HSE06@PBE run on Sr₂HfZrO₆ in P2₁/c, under biaxial strain of +2.4% in the (001) plane, other dimensions fixed finished: calculated band gap = 5.51 eV
DFT-PBE run on CuZr in Cmcm, +3% uniaxial strain along [001] finished: calculated band gap = 0.00 eV
PBE0@PBE run on K₄SnS₄ in P4̄3m, under biaxial strain of +1.5% in the (001) plane, other dimensions fixed finished: calculated band gap = 3.48 eV
DFT-PBEsol run on W₄Mo₃ in Fmmm, (001) biaxial strain, ε = +1% finished: calculated band gap = 0.00 eV
PBE0 run on 3C-silicon carbide in F4̄3m, under uniaxial strain of -1.2% in the [001] direction finished: calculated band gap = 2.89 eV; vs measured: unstrained SiC (β (cubic, 3C), F-43m): band gap 2.3 eV
HSEsol run on SnMoSe₂Te₂ in P6̄m2 finished: calculated band gap = 0.00 eV
DFT-PBE run on InAl5P2As4 in Pmm2, +2.4% biaxial strain in the (010) plane, other dimensions held finished: calculated band gap = 1.29 eV
PBE0 run on cobalt antimony sulfide (CoSbS) in P2₁3, (001) biaxial strain, ε = -1.6% finished: calculated band gap = 1.94 eV; vs measured: unstrained CoSbS (phase not stated): band gap 0.69 eV (from high-temperature resistivity, resistivity Arrhenius fit)
GW (G₀W₀@PBE) run on RbBr in Pm-3m, +4.5% shear strain between [001] and [110] finished: calculated band gap = 6.89 eV; vs measured: unstrained RbBr (Fm-3m): band gap 7.7 eV (single crystal)
HSE06@PBE run on BaSnS2 in P21/c, +1% uniaxial strain along [010] finished: calculated band gap = 2.24 eV; vs measured: unstrained BaSnS2 (monoclinic, P21/c): band gap 2.4 eV
r2SCANh run on KBiHf₂O₆ in I4̄2m finished: calculated band gap = 3.53 eV
DFT (r2SCAN) run on ThPb in R3̄m finished: calculated band gap = 0.00 eV
WC run on MgHfSi in P63/mmc finished: calculated band gap = 0.00 eV
rev-vdW-DF2 run on Bi₂CoAlO₆ in Pmm2 (remark: not the ground state) finished: calculated band gap = 0.17 eV
HSE06@PBE run on Sr2MgWO6 in I4/m, at 20 GPa finished: calculated band gap = 4.95 eV; vs measured: Sr2MgWO6 (I4/m) at ambient pressure: optical gap 3.6 eV (onset of absorption, approximate)
GW (G₀W₀@PBE) run on rock-salt MgS in Fm-3m, -1.5% uniaxial strain along [001], other dimensions held finished: calculated band gap = 4.20 eV
DFT-PBEsol run on MnRhCuSn in F4̄3m, under 15 GPa pressure finished: calculated band gap = 0.00 eV
DFT-PBE run on Ga₃Pb in Pm3̄m finished: calculated band gap = 0.00 eV
DFT-PBEsol run on FeCl2 in C2/m, +3% biaxial strain in the (001) plane (remark: not the ground state) finished: calculated band gap = 0.00 eV
revPBE run on strontium titanate (SrTiO₃) in Imma finished: calculated band gap = 1.93 eV; vs measured: SrTiO3 (perovskite, Pm-3m): band gap 3.27 eV
PBE+D3 run on MgHgZn₂S₄ in P3m1 finished: calculated band gap = 0.91 eV
rVV10 run on lead metastannate (PbSnO₃) in Amm2, under uniaxial strain of -2% in the [001] direction finished: calculated band gap = 1.04 eV; vs measured: unstrained PbSnO3 (Fd-3m): band gap 2.8 eV (powder, UV-vis diffuse reflectance)
r2SCAN+rVV10 run on Mg₂GeZnO₄ in P4/mmm finished: calculated band gap = 0.00 eV
HSE06@PBE run on Cs2SiCl2F4 in I4/mmm, +1% biaxial strain in the (110) plane, other dimensions held finished: calculated band gap = 6.95 eV
DFT-PBEsol run on Y₆GaAlN₈ in P3m1, fixed In₆GaAlN₈ cell finished: calculated band gap = 1.26 eV
GFN1-xTB (tight binding) run on NbW₂MoSe₈ in Pmm2, (010) biaxial strain, ε = -1.5% finished: calculated band gap = 0.00 eV
PBE+D3 run on B₂PN in P4̄m2, (001) biaxial strain, ε = -0.8% finished: calculated band gap = 0.53 eV
HSE06@PBE run on Ge₂S₃Se, sheet finished: calculated band gap = 0.87 eV
GLLB-SC run on copper gallium oxide (CuGaO₂) in P6₃/mmc, fixed CuAlO₂ cell finished: calculated band gap = 2.58 eV; vs measured: unstrained CuGaO2 (delafossite): optical gap 3.6 eV (direct absorption edge)
SCAN run on InGaTe2 in I4/mcm, at 4 GPa, started as I4/mcm finished: calculated band gap = 0.00 eV
hybrid DFT (HSE06) run on MgCd₂ZnO₄ in P3m1 finished: calculated band gap = 1.53 eV
DFT (r2SCAN) run on GaAl₅N₆ in Amm2 finished: calculated band gap = 3.42 eV